{"compound": "Pb2ScSbO6", "space_group": "Imm2, no. 44", "method": "PBE", "a-axis length [angstrom]": 5.778, "unit-cell parameter b [angstrom]": 8.187, "unit cell dimension c [angstrom]": 5.889, "ρ_calc [g/cm3]": 8.072, "mean distance to the closest neighbouring atom [angstrom]": 2.097, "minimum first-shell distance around Sb [angstrom]": 1.985}
{"compound": "CrAgO2", "space_group": "C2/m, no. 12", "system": "-2% biaxial strain in the (100) plane", "method": "MACE-MPA-0 (machine-learned potential)", "atomic volume [Å3/atom]": 12.4, "experiment": "unstrained CrAgO2 (R-3m): volume 11.90 Å³/atom (diffraction)"}
{"compound": "ZnMgO2", "space_group": "P-4m2, no. 115", "method": "PBEsol", "atomic volume [Å3/atom]": 12.1}
{"compound": "Zn3CdS4", "space_group": "P3m1, no. 156", "method": "HSE06@PBE", "calculated VBM–CBM gap [eV]": 2.54, "experiment": "Cd0.25Zn0.75S (alloy, P63mc): band gap 3.2 eV (film, optical absorption)"}
{"compound": "monoclinic HfO2", "space_group": "P21/c", "method": "r²SCAN", "electron effective mass [m₀]": 1.37}
{"compound": "ErFe6In6", "space_group": "Immm", "method": "PBE", "atomic volume [Å3/atom]": 17.4}
{"compound": "Zn5STe4", "space_group": "R3m, no. 160", "system": "+2.4% biaxial strain in the (0001) plane", "method": "PBEsol", "electron effective mass [m₀]": 0.11}
{"compound": "TaP", "space_group": "P63/mmc, no. 194", "method": "PBE", "formation enthalpy [eV/atom]": -0.88}
{"compound": "PbSn2Si5", "space_group": "Cmm2, no. 35", "system": "+1% biaxial strain in the (001) plane", "method": "r²SCAN", "atomic volume [Å3/atom]": 25.9}
{"compound": "zinc-blende BP", "space_group": "F-43m", "method": "PBEsol", "static dielectric constant κ": 9.5, "experiment": "static permittivity 11 (cubic, 298 K)"}
{"compound": "2H-WSe2", "space_group": "P63/mmc", "system": "+1% uniaxial strain along [11-20]", "method": "GFN1-xTB (tight binding)", "wavenumber of the lowest-lying optical phonon at the Brillouin zone centre (negative if imaginary) [cm^-1]": 22.65}
{"compound": "Ru3Ni5Ge2Si2", "space_group": "P3m1", "system": "+0.8% biaxial strain in the (0001) plane", "method": "PBEsol", "a-axis length [angstrom]": 4.028, "unit cell dimension c [angstrom]": 10.25, "ρ_calc [g/cm3]": 9.204, "mean distance to the closest neighbouring atom [angstrom]": 2.403, "minimum first-shell distance around Ru [angstrom]": 2.396, "maximum first-shell bond length around ruthenium [angstrom]": 2.883}
{"compound": "MoWC", "space_group": "Pnc2, no. 30", "system": "+3% uniaxial strain along [100]", "method": "PBEsol", "calculated VBM–CBM gap [eV]": 0.00}
{"compound": "In3GaAl2Sb6", "space_group": "P-4m2", "system": "+2% biaxial strain in the (001) plane", "method": "r²SCAN", "direction-averaged in-plane stress σip (positive for tension) [GPa]": 1.401}
{"compound": "La2O2Se", "space_group": "P-3m1, no. 164", "system": "+2% uniaxial strain along [0001], other dimensions held", "method": "PBEsol", "remark": "doubtful", "electron effective mass [m₀]": 0.79}
{"compound": "SnS", "space_group": "F-43m", "method": "PBEsol", "ρ_calc [g/cm3]": 3.784, "mean distance to the closest neighbouring atom [angstrom]": 2.780, "a-axis length [angstrom]": 6.420, "shortest interatomic distance involving Sn [angstrom]": 2.780, "experiment": "SnS (herzenbergite, Pnma): density 5.197 g/cm³ (calculated from X-ray cell)"}
{"compound": "Al2SeS", "system": "free-standing 2D crystal", "method": "PBE", "E_vac − E_CBM [eV]": 3.98}
{"compound": "HgCdZnSe3", "space_group": "P3m1, no. 156", "method": "r²SCAN", "bulk modulus B [GPa]": 54}
{"compound": "Cu4Ni2Pt", "space_group": "R3m, no. 160", "method": "PET-OMat-S (machine-learned potential)", "formation enthalpy [eV/atom]": 0.00}
{"compound": "TaS2", "system": "free-standing 2D crystal", "method": "PBE", "density of states within about 0.2 eV of the Fermi energy [states/eV per atom]": 0.507}
{"compound": "ZrTi2Si2", "space_group": "I4/mmm, no. 139", "method": "MACE-MPA-0 (machine-learned potential)", "remark": "without LO-TO splitting", "ω_max(Γ) [cm^-1]": 478}
{"compound": "Al3InZn2O8", "space_group": "Cm, no. 8", "method": "PBE", "a-axis length [angstrom]": 17.25, "unit-cell parameter b [angstrom]": 3.179, "unit cell dimension c [angstrom]": 5.543, "ρ_calc [g/cm3]": 5.000, "mean distance to the closest neighbouring atom [angstrom]": 1.929, "interaxial angle β in the conventional cell [degrees]": 96.53}
{"compound": "L12 Ni3Pt", "space_group": "Pm-3m, no. 221", "method": "r2SCAN+rVV10", "atomic volume [Å3/atom]": 11.8}
{"compound": "YTaAg3Ga3", "space_group": "P-4m2", "system": "+1.5% biaxial strain in the (110) plane, other dimensions held", "method": "PBE", "remark": "doubtful", "density of states within about 0.2 eV of the Fermi energy [states/eV per atom]": 0.512}